Calculated properties

LDA run on hafnium zirconium selenide (HfZr4Se10) (space group P-3m1, #164), +2% axial strain in the [11-20] direction finished: computed bandgap = 0.22 eV
MACE-MPA-0 (machine-learned potential) run on half-Heusler TiPtGe (space group F-43m), -3% biaxial strain in the (110) plane finished: energy difference ΔE with respect to the unstrained lattice = 26.58 meV atom⁻¹, mean in-plane stress (negative in compression) = -8.236 GPa
PBEsol+SOC run on Ag-Ni-In-Bi compound AgNiIn2Bi2 (space group F222, #22) finished: computed bandgap = 0.00 eV
TM run on mercury lead tin telluride (HgPb2Sn2Te5) (space group Imm2, #44) finished: V/N = 31.3 Å3/atom
PBEsol run on barium rhodium germanide (BaRh3Ge2) (space group P6/mmm, #191) (remark: doubtful: the k-mesh, or the interpolation on it, may be too coarse) finished: N(E) within ~0.2 eV of EF = 0.267 states/eV per atom
PBEsol run on ReB2-type RuB2 (remark: doubtful: two programs disagree under PBEsol) finished: λ = 0.570 [experimental value: RuB2 (Pmmn): electron–phonon coupling constant = 0.37 (polycrystal, by McMillan's formula, McMillan formula)]
SevenNet-0+D3(BJ) (machine-learned potential) run on dehydroxylated pyrophyllite (Al2Si4O11), ε_biax = +0.75% in the (001) plane finished: lowest optical-branch frequency at the BZ center (negative for an imaginary mode) = 81.11 cm^-1
mBEEF run on vanadium palladium selenide (VPd3Se4) (space group P-43m, #215) finished: N(E) within ~0.2 eV of EF = 1.019 states/eV per atom
r²SCAN run on Hg4Te3S (space group P-43m) finished: ΔEf = -0.17 eV atom⁻¹
PBEsol run on magnesium mercury zinc telluride (MgHg2Zn3Te6) (space group P3m1, #156) finished: computed bandgap = 0.31 eV
WC run on zinc titanium lead oxide (Zn2TiPbO6) (space group R3, #146) finished: V/N = 11.3 Å3/atom
BEEF-vdW run on β-As2Te3 (space group R-3m), -1.6% biaxial strain in the (0001) plane finished: computed bandgap = 0.37 eV [experimental value: unstrained As2Te3 (C2/m): band gap = 1.0 eV (298 K)]
PBEsol run on Zr2VWCo2Si4 (space group C222, #21) finished: computed bandgap = 0.00 eV
PBEsol run on Ba-Pd-Li-In compound BaPdLiIn (space group R3m, #160) finished: V/N = 26.5 Å3/atom
PBEsol run on W-Rh compound WRh4 (space group I4/mmm, #139) finished: lowest optical-branch frequency at the BZ center (negative for an imaginary mode) = 98.39 cm^-1
rVV10 run on 4Hb-TaS2 (space group P63/mmc, #194), ε_biax = -0.5% in the (0001) plane finished: N(E) within ~0.4 eV of EF = 0.540 states/eV per atom, energy difference ΔE with respect to the unstrained lattice = 0.690 meV atom⁻¹, mean in-plane stress (negative in compression) = -1.133 GPa